Calculations on Y4PdGa3 (space group Imm2) with BLYP yield a density of states within about 0.2 eV of the Fermi level of 0.793 states/eV per atom.
Calculations on perovskite SrFeO₃ (-1% (111) biaxial strain) with DFT-PBEsol yield a density of states within about 0.2 eV of the Fermi level of 0.226 states/eV per atom, a spin polarisation near the Fermi level of -31.20 %, a largest spin moment on one atom of 2.766 μB, an energy relative to the unstrained cell of 2.810 meV/atom and a mean in-plane stress, positive in tension of -3.786 GPa. Experiment gives SrFeO3 (Pm-3m) an ordered moment of 2.96 μB (for Fe, at 2 K, by neutron diffraction, on a single crystal).
Calculations on Lu₅Se₄P (space group I4/mmm, no. 139) with WC yield a density of states within about 0.2 eV of the Fermi level of 0.362 states/eV per atom.
Calculations on SbInPAs (space group R3m) (at 2 GPa) with OFR2 yield a density of states within about 0.2 eV of the Fermi level of 0.186 states/eV per atom and a mean Fermi velocity of 4.929 10⁵ m/s.
With HSEsol+SOC, we obtain for Zr₃Se₂Te₄ (space group P3̄m1, no. 164) a density of states within about 0.2 eV of the Fermi level of 0.217 states/eV per atom.
With DFT-PBEsol, we obtain for Fe4AlSi3 (space group P4/mmm) (-2.4% biaxial strain in the (100) plane, other dimensions held) a density of states within about 0.2 eV of the Fermi level of 0.412 states/eV per atom, an energy relative to the unstrained cell of 24.92 meV/atom and a mean in-plane stress, positive in tension of -16.88 GPa.
Calculations on W₂ReS₄Se₂ (space group Cm, no. 8) (external pressure of 1 GPa) with r2SCAN+D3(BJ) yield a density of states within about 0.2 eV of the Fermi level of 0.488 states/eV per atom.
With rVV10, we obtain for CTe2 (space group Cmce) (at 1.5 GPa) a density of states within about 0.2 eV of the Fermi level of 0.071 states/eV per atom.
With r2SCAN+D3(BJ), we obtain for B19 WIr (uniaxial strain ε = +2.4% along [001]) a density of states within about 0.2 eV of the Fermi level of 0.639 states/eV per atom, an energy relative to the unstrained cell of 13.17 meV/atom and a uniaxial stress, positive in tension of 11.94 GPa.
With DFT (LDA), we obtain for SnSTe (space group P3m1, no. 156) a density of states within about 0.2 eV of the Fermi level of 0.410 states/eV per atom, a mean Fermi velocity of 5.057 10⁵ m/s and an energy relative to the P2/m structure of 37.20 meV/atom.
Calculations on Pt₅PdZn₄ (space group P4/mmm, no. 123) with PBEsol+SOC yield a density of states within about 0.2 eV of the Fermi level of 0.442 states/eV per atom.
With DFT-r2SCAN, we obtain for In₂GaP₂As (space group Immm, no. 71) (external pressure of 5 GPa) a density of states within about 0.2 eV of the Fermi level of 0.475 states/eV per atom.
Calculations on Co4Pd (space group R-3m) with DFT-r2SCAN yield a density of states within about 0.2 eV of the Fermi level of 0.781 states/eV per atom, a spin polarisation near the Fermi level of -63.85 % and a largest spin moment on one atom of 2.002 μB.
With DFT-r2SCAN, we obtain for NbIr₂Co (space group P4/mmm, no. 123) a density of states within about 0.2 eV of the Fermi level of 0.455 states/eV per atom, a mean Fermi velocity of 5.117 10⁵ m/s and an energy relative to the Cmcm structure of 8.39 meV/atom.
With SOGGA, we obtain for CaAgBi2 (space group P4/nmm) a density of states within about 0.2 eV of the Fermi level of 0.475 states/eV per atom.
Calculations on WNi₂ (space group Cmcm, no. 63) (+1% (001) biaxial strain) with MS-PBEl yield a density of states within about 0.2 eV of the Fermi level of 0.732 states/eV per atom.
With DFT-PBEsol, we obtain for VNbO₄ (space group P4̄m2, no. 115) a density of states within about 0.2 eV of the Fermi level of 0.355 states/eV per atom, a spin polarisation near the Fermi level of 86.86 % and a largest spin moment on one atom of 1.380 μB.
With DFT-r2SCAN, we obtain for Cu₃AsTe₄ (space group I4̄2m, no. 121) (sheared by +3% between the [110] and [001] axes) a density of states within about 0.2 eV of the Fermi level of 0.330 states/eV per atom, an energy relative to the unstrained cell of 2.211 meV/atom and a shear stress of 0.879 GPa.
Calculations on Bi2Te3 (space group C2/m) with DFT (LDA) yield a density of states within about 0.2 eV of the Fermi level of 0.077 states/eV per atom.
Calculations on Pd₂Co₃Ni₂ (space group R3m, no. 160) with DFT-PBEsol yield a density of states within about 0.2 eV of the Fermi level of 1.193 states/eV per atom, a spin polarisation near the Fermi level of -71.98 % and a largest spin moment on one atom of 1.840 μB.
Calculations on HfZrSe3Te (space group Pm) with DFT (LDA) yield a density of states within about 0.2 eV of the Fermi level of 0.125 states/eV per atom.
Calculations on CoAg₂PdIn₂ (space group P3m1, no. 156) with DFT-r2SCAN yield a density of states within about 0.2 eV of the Fermi level of 0.294 states/eV per atom, a spin polarisation near the Fermi level of -11.04 % and a largest spin moment on one atom of 1.878 μB.
Calculations on Heusler Co₂FeGe with MGGAC yield a density of states within about 0.2 eV of the Fermi level of 0.150 states/eV per atom, a spin polarisation near the Fermi level of 99.60 % and a largest spin moment on one atom of 3.151 μB.
With AM05, we obtain for WPt5 (space group P-62m) a density of states within about 0.2 eV of the Fermi level of 1.101 states/eV per atom.
With WC, we obtain for Zr₄TiC₄ (space group I4/m, no. 87) a density of states within about 0.2 eV of the Fermi level of 0.302 states/eV per atom.
Calculations on TaSb (space group P2₁3, no. 198) (cell parameters taken from ScSb) with WC yield a density of states within about 0.2 eV of the Fermi level of 0.912 states/eV per atom.
With rVV10, we obtain for HfTe (space group P4/nmm, no. 129) (+3.6% biaxial strain parallel to (001), zero out-of-plane strain) a density of states within about 0.2 eV of the Fermi level of 0.755 states/eV per atom, an energy relative to the unstrained cell of 41.69 meV/atom and a mean in-plane stress, positive in tension of 6.623 GPa.
Calculations on TaMoAuAl₅ (space group Pmm2, no. 25) (-0.5% (100) biaxial strain) with TM yield a density of states within about 0.2 eV of the Fermi level of 0.309 states/eV per atom.
Calculations on Ni2Co2PtAl5 (space group C2/m) (on the lattice of Ir2Co2PtAl5) with DFT-PBEsol yield a density of states within about 0.2 eV of the Fermi level of 0.564 states/eV per atom, a spin polarisation near the Fermi level of -0.02 % and a largest spin moment on one atom of 0.312 μB.
Calculations on NbPd₂Au (space group R3̄m, no. 166) with WC yield a density of states within about 0.2 eV of the Fermi level of 0.748 states/eV per atom and a mean Fermi velocity of 5.210 10⁵ m/s.
With r2SCAN+D3(BJ), we obtain for Ta₂MoS₄Se₂ (space group P3m1, no. 156) a density of states within about 0.2 eV of the Fermi level of 0.573 states/eV per atom.
With DFT-r2SCAN, we obtain for Nb4GaC2 (space group R-3m) (-1% uniaxial strain along [11-20]) a density of states within about 0.2 eV of the Fermi level of 0.407 states/eV per atom, an energy relative to the unstrained cell of 1.223 meV/atom and a uniaxial stress, positive in tension of -2.775 GPa.